When CeRhIn5 (P4/mmm) is calculated with PBE0, the magnetic moment per atom is 0.15 μB per atom. Experimentally, GaS (P63/mmc) has a C11 of 122 GPa (Brillouin scattering by Polian et al.), a C12 of 33 GPa (295 K, ultrasound), a C13 of 15 GPa (295 K, ultrasound), a C33 of 36.4 GPa (β, neutron scattering), a C44 of 8 GPa and a C66 of 44.3 GPa (Brillouin scattering by Polian et al.). When β-GaS (P63/mmc) is calculated with RPBE (remark: it relaxed far from the starting structure; from a calculation that gave no moduli), the elastic stiffness c11 is 79.7 GPa, the elastic stiffness c12 is 17.5 GPa, the elastic stiffness c13 is 0.5 GPa, the elastic stiffness c33 is 1.8 GPa, the elastic stiffness c44 is 0.2 GPa and the elastic stiffness c66 is 31.1 GPa. Experimentally, Tl3AsS4 (Pnma) has a = 8.894, b = 10.855, c = 9.079 Å (diffraction, on the paper's own axes). When Tl3AsS4 (Pnma, #62) is calculated with GGA-PBE, the lattice constant a is 9.307 angstrom, the lattice parameter b is 11.143 angstrom and the unit cell dimension c is 9.349 angstrom. As measured, SnS2 (P-3m1) has a = 3.646, c = 5.88 Å (CdI2 type). When 2H-SnS2 (P-3m1) is calculated with r2SCAN+rVV10, the lattice constant a is 3.661 angstrom and the unit cell dimension c is 5.965 angstrom. When EuCd2P2 (P-3m1) is calculated with r2SCAN meta-GGA, the energy required to separate the solid into free neutral atoms is 2.99 eV atom⁻¹. In the lab, ZrNiSn (F-43m) shows a band gap of 0.5 eV (half-Heusler, single crystal, angle-resolved photoemission spectroscopy). We ran an optimally tuned hybrid with spin-orbit coupling on half-Heusler ZrNiSn (F-43m) (on the r2SCAN structure) and found that its calculated band gap Eg is 0.64 eV. As measured, AgAuTe4 (P2/c) has a band gap of 0 eV (metallic, no gap). We ran HSE06+D3 on AgAuTe4 (P2/c) and found that its calculated band gap Eg is 0.00 eV. We ran RPBE on RuIn3 (P42/mnm, #136) and found that its formation energy is -0.13 eV atom⁻¹. When BiB3O6 (C2) is measured, the band gap is 4.55 eV (single crystal). We ran r2SCANh on α-bismuth triborate and found that its calculated band gap Eg is 5.23 eV. Experimentally, CdO (Fm-3m) has a formation enthalpy of -258.2 kJ/mol (monteponite). When monteponite (cadmium oxide) is calculated with BEEF-vdW, with its ensemble's spread, the formation energy is -1.07 eV atom⁻¹. When hedenbergite (CaFeSi2O6) is calculated with HSEsol, the spin moment at the Fe site is 3.46 μB. When 1T-chromium ditelluride (P-3m1, #164) is calculated with revTPSS, the spin moment at the Cr site is 2.68 μB. When monoclinic CaSi2O5 is calculated with vdW-DF3-opt2, the elastic stiffness c33 is 357 GPa, the elastic stiffness c44 is 21.4 GPa and the elastic stiffness c66 is 88.4 GPa. We ran HSEsol on CuCrO2 (cuprous chromite) (R-3m, #166) (remark: the highest polar mode's) and found that its transverse optical phonon frequency at the Γ point is 718 1/cm. As measured, InTaO4 (P2/c) has a bulk modulus of 179 GPa (powder, X-ray diffraction under pressure). When wolframite indium tantalate is calculated with vdW-DF-cx, the bulk modulus K is 178 GPa. When alpha-manganese sulfate is calculated with r2SCAN meta-GGA, the energy required to separate the solid into free neutral atoms is 4.65 eV atom⁻¹.